[r2SCAN meta-GGA] Hf₁₁N₁₂ [P1̄]: crystallographic density D_x = 12.87 g/cc, energy relative to competing phases = -1 meV/atom, atomisation energy per atom = 7.45 eV atom⁻¹, DOS at the Fermi level = 0.22 per eV per atom
[HSE06 hybrid DFT] Rb₂Hg₃Se₄ [Ibam]: computed energy gap = 2.11 eV
[r2SCAN meta-GGA] Sc₇Al₈TaF₄₈ [P1̄] (remark: the magnetic order is undecided): net spin moment = 0.03 μB/atom
[a hybrid's calculation of manganese's light (HSE06 ΔSCF on r2SCAN+U's structure, scaled to measurement)] Ca₃Ga₃TaSi₂O₁₄ [P321]: E_em(Mn²⁺) = 2.137 eV
[r2SCAN meta-GGA] double perovskite Nd₂NiRuO₆(010) slab, slab: large: H adsorption energy (r2SCAN) = -1.28 eV, r²SCAN adsorption energy of OOH = 2.138 eV, r2SCAN adsorption energy of H relative to that of OOH = -3.42 eV
[derived from the study of a defect (r2SCAN, against HSE06's band edges), and from the study of self-trapping (r2SCAN, with the carrier's self-interaction removed)] alpha-cristobalite SiO₂: ΔE for replacing h⁺ with H⁺ = -1.01 eV
[r2SCAN+rVV10] RbBa₂As₅ [Cmc2₁]: G-modulus = 17 GPa, tensile modulus = 44 GPa
[r2SCAN+rVV10] BiIn2GaS6 [P21/m], (10-1) surface: surface energy γ = 0.43 J/m^2
[r2SCAN meta-GGA] Dy3Au3Sb4 [I-43d] (remark: 4f levels left out): computed energy gap = 0.78 eV
[HSE06 hybrid DFT] NaAgGeO₃ [P2₁2₁2₁]: computed minimum direct energy gap = 3.13 eV, computed E_g (with SOC) = 2.82 eV
[DD-RSH-CAM, as a correction to r2SCAN] BaZnO₂(011̄2) slab [P3₁21] (remark: about 1.0 eV less on a face of like energy): depth of the valence band maximum below the vacuum level from DD-RSH-CAM = 6.85 eV, depth of the DD-RSH-CAM conduction band minimum below the vacuum level = 1.40 eV
[r2SCAN+rVV10] La₃PbO [Pm3̄m]: B_0 = 75 GPa